formula; space group; case; method; remark; result; experiment
ordered CdS₀.₆Se₀.₂Te₀.₂; #160; -; r2SCAN; -; "calculated density 6.427 g/cm^3; mean distance to the closest neighbouring atom 2.788 angstrom; unit-cell parameter a 3.968 angstrom; c-axis length 49.15 angstrom; mean distance between the cadmium site and the 6 closest atoms 2.819 angstrom"; -
MgMn2Cl6; C2/m; -; CAM-B3LYP; not the ground state; magnetic moment 1.11 μB per atom; -
Mn2Au4Zn3; C2/m; -; r2SCAN; -; ΔE_f -0.24 eV atom⁻¹; -
GaO₄Sb; #12; shear strain of +1.5% between the [010] and [001] directions; HSE06; -; calculated E_g 3.22 eV; -
Ge₄Pb₇Sn; #156; -; r2SCAN; -; "calculated density 9.002 g/cm^3; mean distance to the closest neighbouring atom 2.921 angstrom; unit-cell parameter a 3.455 angstrom; c-axis length 33.18 angstrom; mean distance between the lead site and the 4 closest atoms 3.332 angstrom"; -
LaLuMn2Al6; Fm-3m; -; MACE-MPA-0 (machine-learned potential); -; lowest zone-center optical phonon frequency (negative if imaginary) 35.24 1/cm; -
In4Se3; R-3m; on the lattice of Bi4Se3; PBEsol; -; density of electronic states g(E) within roughly 0.2 eV on either side of the Fermi level 0.394 states/eV per atom; -
rhombohedral As₂Te₃; -; +0.75% (0001) biaxial strain; PET-OMat-S+D3(BJ) (machine-learned potential); -; "elastic strain energy 0.652 meV per atom; average in-plane stress (tensile positive) 0.489 GPa"; -
ordered PbSe₀.₅S₁.₅; #42; -; r2SCAN; -; average volume per atom 24.7 Å³/atom; -
As₃Be₄Rb; #123; in the unit cell of CsBe₄As₃; LMBJ; -; calculated E_g 1.05 eV; -
AsS; #15; external pressure of 3 GPa; rev-vdW-DF2; -; electron effective mass 0.48 m_0; -
SiGa; I-4m2; -; PBEsol; -; "density of electronic states g(E) within roughly 0.2 eV on either side of the Fermi level 0.444 states/eV per atom; average Fermi velocity 11.47 10⁵ m/s"; -
TiRhCoCu; Pmmm; -; mBEEF; doubtful: it includes the strain energy of another functional's geometry; ΔE_f -0.44 eV atom⁻¹; -
Ag₂Nb; #191; in the unit cell of NbCu₂; r2SCAN; -; "mean distance to the closest neighbouring atom 2.501 angstrom; mean distance between the silver site and the 11 closest atoms 2.656 angstrom"; -
MoCoPt2; Pmm2; spins up-down-up-down; HISS; -; calculated E_g 0.00 eV; -
Se; C2/c; -; TASK; -; calculated minimum direct band gap 1.227 eV; Se (P3221): smallest direct gap = 1.95 eV (at an unstated temperature)
BLa₂Pd₄Pt₂; #139; -; TPSS; -; density of electronic states g(E) within roughly 0.2 eV on either side of the Fermi level 0.434 states/eV per atom; -
C₂CoNi; #6; -; PBEsol; -; "calculated density 7.596 g/cm^3; mean distance to the closest neighbouring atom 1.708 angstrom; unit-cell parameter a 3.606 angstrom; b lattice parameter 2.521 angstrom; c-axis length 3.733 angstrom; cell angle beta (conventional cell) 114.2 degrees"; -
Ga₂OSr₆; #225; -; r2SCAN; -; ΔE_f -0.77 eV atom⁻¹; -
FePtAl2; P4/mmm; -; HSE06; -; lowest zone-center optical phonon frequency (negative if imaginary) 141.4 1/cm; -
AlCa₂O₆Ta; #225; -; mBJ; -; "directionally averaged hole effective mass (harmonic mean) 1.380 m_0; median photon energy of the optical transitions 10.03 eV"; -
CoFePt₂; #47; -; r2SCAN; without LO-TO splitting; highest Γ-point phonon frequency 235 1/cm; -
Ag₂BiSn; #156; -; r2SCAN; -; average volume per atom 24.5 Å³/atom; -
Al₆MnPb₂; #189; -; PBEsol; without LO-TO splitting; highest Γ-point phonon frequency 327 1/cm; -
Bi₂O₆U; #164; +3% (0001) biaxial strain; mTASK; -; directionally averaged hole effective mass (harmonic mean) 1.809 m_0; -
ordered RbTe₀.₅Se₀.₅S₂; #1; [001] axis strained uniaxially by +1.2%; PET-OMat-S (machine-learned potential); -; average volume per atom 33.2 Å³/atom; -
In2B2As3Sb; Fmm2; -; BEEF-vdW; -; density of electronic states g(E) within roughly 0.2 eV on either side of the Fermi level 0.072 states/eV per atom; -
Cl₆SnZn; #147; -; r2SCAN; -; energy relative to the ordered R3̄ structure 2.736 meV per atom; -
pyrochlore Lu₂O₇V₂; -; external pressure of 8 GPa; PBEsol; -; calculated E_g 0.00 eV; -
Sr3Fe3Si2NbO14; P321; spins 120° order; r2SCAN; -; magnetic moment 0.00 μB per atom; -
Ir₃La₄Zn; #25; [100] axis strained uniaxially by +1.5%; vdW-DF-cx; -; calculated E_g 0.00 eV; -
ordered Cd₀.₅Hg₀.₅O; #122; -; SCAN; doubtful: it includes the strain energy of another functional's geometry; ΔE_f -0.68 eV atom⁻¹; -